Computed values

orthorhombic Rb2Na2HfS4 (C222, orthorhombic) was studied in GGA-PBEsol, where its atomic volume equals 32.0 Å^3/atom.

Ag3As (Pm-3m) was studied in HSE, where its atomic volume equals 31.1 Å^3/atom.

AgYO2 (P63/mmc) was studied in GGA-PBEsol, where its atomic volume equals 13.8 Å^3/atom.

CsKAuP (Ama2) was studied in DFT-LDA, where its atomic volume equals 29.2 Å^3/atom.

Within SevenNet-0 (machine-learned potential), Ni2Ga2Si (C2/m) is found to have an atomic volume of 13.4 Å^3/atom.

Within MS-B86bl, tetragonal SrYSi4 (I-4m2, tetragonal) is found to have an atomic volume of 21.3 Å^3/atom.

Within OFR2, tetragonal ordered Mg0.25Cd0.75S (I-42m, tetragonal) is found to have an atomic volume of 24.2 Å^3/atom.

Within DFT-LDA, Cu2SiS2Te (Imm2) is found to have an atomic volume of 19.1 Å^3/atom.

rhombohedral SrHfO3 (R-3c, rhombohedral) was studied in MACE-MPA-0+D3(BJ) (machine-learned potential), where its atomic volume equals 13.7 Å^3/atom.

When CoSi2 (Fm-3m) at ambient pressure is measured, the volume is 12.87 Å³/atom (diffraction). CoSi2 (I4/mcm) (at 1.5 GPa) was studied in GFN1-xTB (tight binding), where its atomic volume equals 12.9 Å^3/atom.

Within r2SCAN+D3(BJ), trigonal ordered Hf0.5Zr0.5S2 (P-3m1, trigonal) ((0001) biaxial strain, ε = +2.25%) is found to have an atomic volume of 23.2 Å^3/atom.

When unstrained WP2 (C2/m) is measured, the volume is 14.60 Å³/atom (diffraction). Within HSEsol, alpha-WP2 (-3% strain applied along the [100] axis) is found to have an atomic volume of 14.0 Å^3/atom.

rhombohedral ordered Cd0.8Mg0.2S0.8Se0.2 (R3m, rhombohedral) ((11-20) biaxial strain, ε = +1.6%) was studied in r²SCAN, where its atomic volume equals 25.9 Å^3/atom.

Within HISS, monoclinic ordered Ga0.75Al0.25Sb0.75As0.25 (Cm, monoclinic) is found to have an atomic volume of 26.9 Å^3/atom.

Within MACE-MPA-0 (machine-learned potential), orthorhombic ScZnRhO4 (Imma, orthorhombic) ((100) biaxial strain, ε = -0.75%) is found to have an atomic volume of 11.7 Å^3/atom.

In experiments on BaSe (Fm-3m), the volume is 35.94 Å³/atom (diffraction). Within GGA-PBEsol, hexagonal BaSe (P63/mmc, hexagonal) is found to have an atomic volume of 34.7 Å^3/atom.

Within GGA-PBEsol, rhombohedral ordered W0.2Mo0.8 (R-3m, rhombohedral) is found to have an atomic volume of 15.4 Å^3/atom.

Within HSE, Co2Al2Si (C2/m) is found to have an atomic volume of 12.5 Å^3/atom.

Within HSE12+SOC, monoclinic Hf2ZrN2 (C2/m, monoclinic) is found to have an atomic volume of 14.0 Å^3/atom.

Measurements on ZnO (P63mc) find a volume of 11.90 Å³/atom (293 K, diffraction). rhombohedral ZnO (R3m, rhombohedral) was studied in rigid-ion Morse (force field), where its atomic volume equals 11.6 Å^3/atom.

Ge3S3Se2Te (P3m1) was studied in r2SCAN+rVV10, where its atomic volume equals 22.0 Å^3/atom.

In the lab, HfSi (Pnma) shows a volume of 16.97 Å³/atom (diffraction). Within PET-OMat-S (machine-learned potential), FeB-type HfSi is found to have an atomic volume of 17.2 Å^3/atom.

Within HSE12s, Mg2Zn2S3Se (P3m1) (-1% uniaxial strain along [11-20]) is found to have an atomic volume of 22.0 Å^3/atom.

rhombohedral Ba2RhPd (R3m, rhombohedral) (+0.75% strain applied along the [1-100] axis) was studied in r2SCAN+rVV10, where its atomic volume equals 36.9 Å^3/atom.